Calculated properties

Within AM05, MnN [P63mc] is found to have a net magnetic moment μ of 0.60 μ_B/atom. Within PBEsol, Fe₂Mn [Fmmm] ((001) biaxial strain, ε = -3%) is found to have a unit-cell parameter a of 2.678 Å, a unit cell dimension b of 3.794 Å, a length of lattice vector c of 12.14 Å, a ρ of 8.975 g/cc, an average nearest-neighbour interatomic distance of 2.322 Å and a smallest first-neighbour distance of manganese of 2.322 Å. As measured, BRe3 (Cmcm) has a = 2.89, b = 9.313, c = 7.258 Å (diffraction, on the paper's own axes). As measured, BRe3 (orthorhombic, Cmcm) at ambient pressure has a density of 19.36 g/cm³ (theoretical density from lattice). BRe₃ [Cmcm] (pressure: 9 GPa) was studied in PBE, where its unit-cell parameter a equals 2.881 Å, its unit cell dimension b equals 9.329 Å, its length of lattice vector c equals 7.282 Å, its ρ equals 19.32 g/cc, its average nearest-neighbour interatomic distance equals 2.218 Å and its smallest first-neighbour distance of rhenium equals 2.204 Å. NbO₅Ta [P2₁/m] ((001) biaxial strain, ε = -0.8%) was studied in PBE, where its calculated bandgap equals 2.17 eV. LiCaN [Pnma] (+2% biaxial strain in the (001) plane) was studied in PET-OMat-S (machine-learned potential), where its mean atomic volume equals 14.7 A^3/atom. Hf3CN2 [C2/m] was studied in PET-OMAD-S (machine-learned potential), where its formation energy per atom equals -1.70 eV atom⁻¹. Within TPSS, germanium(II) fluoride [P2₁2₁2₁] is found to have a calculated bandgap of 4.09 eV. In₂N₅Y₃ [R-3m] was studied in HSEsol, where its calculated lowest direct bandgap equals 2.700 eV. Co₂Cu [P4/mmm] was studied in revPBE (remark: doubtful: it includes the strain energy of another functional's geometry), where its formation energy per atom equals 0.76 eV atom⁻¹. Within PBE, rubidium tin tribromide [Pm-3m] ((111) biaxial strain, ε = +0.5%) is found to have a direction-averaged hole mass mh (harmonic mean) of 0.065 m_0, a strain energy of 0.128 meV atom⁻¹ and an average in-plane stress (tensile positive) of 0.095 GPa. Within PET-MAD-S 1.6 (machine-learned potential), GeO₆Si₂ [C222] ((001) biaxial strain, ε = -0.5%) is found to have a mean atomic volume of 14.5 A^3/atom. Within PBEsol, Li₄N₂Sr [I4₁/amd] ((001) biaxial strain, ε = -1.5%) is found to have a mean atomic volume of 13.4 A^3/atom. Within r2SCAN, YPtSb [F-43m] is found to have a lowest q = 0 optical phonon frequency ν_opt (minus sign if imaginary) of 125.1 1/cm. Within PBE+D3(BJ), O1-NiO2 [P-3m1] (-0.5% biaxial strain in the (0001) plane) (remark: doubtful) is found to have an average electronic part of the relative permittivity of 12.78. In the lab, Al2O3 (phase not stated) shows a band gap of 8.7 eV. Within PW91, aluminium oxide [R3m] is found to have a calculated bandgap of 4.23 eV. ordered PdPtSe₀.₅S₀.₅Te [P3m1] was studied in PBE, where its ρ equals 9.972 g/cc, its average nearest-neighbour interatomic distance equals 2.693 Å, its unit-cell parameter a equals 4.038 Å, its length of lattice vector c equals 11.43 Å and its mean Pt-site bond distance (CN = 8) equals 2.727 Å. Within PBEsol, Ba4Zr3SnO12 [P4/mmm] (+2% biaxial strain in the (001) plane, other dimensions held) is found to have a lowest q = 0 optical phonon frequency ν_opt (minus sign if imaginary) of 50.19 1/cm. In experiments on MnNiSb (F-43m) at ambient pressure, the volume is 17.16 Å³/atom (diffraction). Within PBE, C1b MnNiSb (pressure: 20 GPa) is found to have a mean atomic volume of 15.3 A^3/atom. Within PBEsol, C₂CrMo [P4/mmm] is found to have a bulk elastic modulus of 310 GPa. ordered Mg₀.₅Hg₀.₅Se₀.₇₅Te₀.₂₅ [Cm] was studied in PBEsol+D3(BJ) (remark: doubtful: the gap is so narrow that the bands may be inverted), where its conduction-band effective mass equals 0.07 m_0. A sheet of MoTe2 was studied in PBEsol, where its ionization potential equals 4.95 eV. As measured, FeF2 (P42/mnm) has a volume of 12.16 Å³/atom (diffraction). Within PBE, rutile ferrous fluoride is found to have a mean atomic volume of 12.5 A^3/atom. Al₂CoCu [P4/mmm] was studied in EAM (force field), where its mean atomic volume equals 13.4 A^3/atom. In experiments on CdSe (P63mc), the volume is 28.05 Å³/atom (diffraction). Within RPBE, B1 cadmium(II) selenide is found to have a mean atomic volume of 24.7 A^3/atom.